First-principles data

HSE06 predicts that Zn<sub>3</sub>CdS<sub>3</sub>Te [No. 156] has a lowest zone-center optical phonon frequency (negative if imaginary) of 40.65 1/cm.
HSEsol predicts that GeSiO<sub>4</sub> [No. 65] has a calculated lowest direct bandgap of 5.180 eV.
HSEsol predicts that K3O4F [I4/mmm] has a lowest zone-center optical phonon frequency (negative if imaginary) of 55.23 1/cm.
EAM (force field) predicts that CuPtMo<sub>2</sub> [No. 25] has an average volume per atom of 15.1 Å^3/atom.
LAK gives BaAgInGa2 [Imm2] (remark: doubtful: it includes the strain energy of another functional's geometry) a formation energy from the elements of -0.35 eV/atom.
r²SCAN predicts that Ni<sub>2</sub>Nb<sub>3</sub>Ta [No. 42] has a mass density of 10.27 g cm⁻³, a mean NN distance of 2.563 Å, an a of 4.853 Å, a cell parameter along the b axis of 8.723 Å, a c-axis lattice parameter of 8.816 Å and an average distance from Ta to its 15 nearest neighbors of 2.987 Å.
PET-OMAD-S (machine-learned potential) predicts that InZr<sub>2</sub>N [No. 160] has a lowest zone-center optical phonon frequency (negative if imaginary) of 79.22 1/cm.
r²SCAN gives Pt<sub>5</sub>W [No. 155] a formation energy from the elements of -0.16 eV/atom.
PBEsol gives GaBP2 [P3m1] (+1.6% biaxial strain in the (10-10) plane) an average volume per atom of 15.9 Å^3/atom.
HSE06 predicts that La<sub>2</sub>SrSe<sub>2</sub>F<sub>4</sub> [No. 139] has an average volume per atom of 19.1 Å^3/atom.
HSE06 gives fluorite-type gold dialuminide (biaxial ε<sub>∥</sub> = -1.5%, (111) plane) an average volume per atom of 17.9 Å^3/atom. Experimentally, unstrained AuAl2 (Fm-3m) has a volume of 18.00 Å³/atom (diffraction).
AM05 predicts that Pt2AgZn [P4/mmm] (at 6 GPa) (remark: doubtful) has an average Fermi velocity of 9.425 10⁵ m/s.
r²SCAN gives Ti2N [P-31m] a mass density of 4.989 g cm⁻³, a mean NN distance of 2.085 Å, an a of 5.160 Å, a c-axis lattice parameter of 4.752 Å and an average Ti-site bond length (3 nearest neighbors) of 2.088 Å. Experiment gives Ti2N (P42/mnm) a density of 4.91 g/cm³ (X-ray density).
r²SCAN predicts that FePd<sub>7</sub> [No. 225] has a lowest zone-center optical phonon frequency (negative if imaginary) of 59.39 1/cm.
r²SCAN predicts that GaInSSe<sub>2</sub> [No. 9] (-1.5% (010) biaxial strain, out-of-plane dimension fixed) (remark: without LO-TO splitting) has a highest Γ-point phonon frequency of 383 1/cm.
HSE06 gives AlNiPtMg [No. 216] an average volume per atom of 13.8 Å^3/atom.